First-principles data

[rev-vdW-DF2] rhombohedral CSi3 (space group R3m), As atom occupying a Si lattice site (AsSi) (next to 3 C), site fraction 1/21: density of states N(E) averaged over approximately E_F ± 0.4 eV = 0.149 states/eV per atom
[PBEsol] (0 0 1)-oriented monoclinic Cr2S4Ti surface (space group C2/m), slab thickness = 15.8 Å: work function φ = 4.80 eV
[HSE06@PBE] (1 1 0)-oriented tetragonal HfO4Zr surface (space group I4_1/a), slab thickness = 3.6 Å: valence band maximum below the vacuum level = 7.25 eV
[PBEsol] triclinic AlAs4Ga5P2 (space group P1): mass density = 4.676 g/cm³, mean nearest-neighbour (NN) spacing = 2.389 angstrom, a = 6.844 angstrom, unit-cell parameter b = 6.845 angstrom, c-axis length = 6.845 angstrom, average bond length from Ga to its 4 closest atoms = 2.419 angstrom
[PBE+D3(BJ)] rhombohedral CrSiTe3 (space group R-3), nanosheet, 1 monolayer: CBM effective mass = 0.59 m_e
[PBE] monoclinic Al3GaMg2O8 (space group C2/m), Na atom occupying a Mg lattice site (NaMg), site fraction 1/4: a = 10.09 angstrom, unit-cell parameter b = 5.722 angstrom, c-axis length = 5.915 angstrom, mean dopant–neighbour distance over the 6 closest atoms = 2.180 angstrom, change in average atomic volume = 1.652 %
[PBE] (1 1 0)-oriented tetragonal C2NbTa surface (space group P4/mmm), slab thickness = 8.9 Å (remark: doubtful): density of states N(E) averaged over approximately E_F ± 0.2 eV = 0.422 states/eV per atom
[PET-OMAD-S (machine-learned potential)] monoclinic AlGaIn3N8Sc2Y (space group Cm) (remark: doubtful: the cell and its end members may not have kept one structure): formation energy referenced to the Cm phases of Y3In3AlGaN8 and Sc3In3AlGaN8 = 17.99 meV/atom
[r2SCAN+D3(BJ)] monoclinic Hf3S2Se2Te2 (space group C2): E_form = -1.46 eV/atom
[PW91] (0 1 0)-oriented monoclinic AsIn3PSb surface (space group Cm), slab thickness = 8.7 Å: calculated direct gap E_g,dir = 0.975 eV
[PBE] (1 0 1)-oriented tetragonal CoTa2 surface (space group I4/mcm), slab thickness = 3.9 Å: work function φ = 4.13 eV
[PBE] (0 1 0)-oriented orthorhombic Al2NbRu3 surface (space group Cmmm), slab thickness = 19.1 Å: density of states N(E) averaged over approximately E_F ± 0.2 eV = 0.440 states/eV per atom
[optB88-vdW] SrLa (space group P-6m2), (11-20) surface, 7.7 Å film: work function φ = 1.50 eV
[PBE] rhombohedral HgK4P2 (space group R-3m): calculated E_gap = 1.09 eV
[r2SCAN] trigonal Al3Ga3N5P (space group P3m1), neutral Al interstitial (Al_i), supercell of 36 atoms: maximum change in position of a host atom = 1.066 angstrom
[r2SCAN] AlN (space group Fm-3m), (001) surface, 6.1 Å film: calculated direct gap E_g,dir = 3.750 eV [measured: AlN (F-43m): smallest direct gap = 5.93 eV (film, spectroscopic ellipsometry)]